Compound  Symmetry  Theory  Volume [Å³ per atom]  experiment
silver thioarsenate  Pmn2_1, No. 31  GGA-PBE  23.2  volume = 22.33 Å³/atom (diffraction)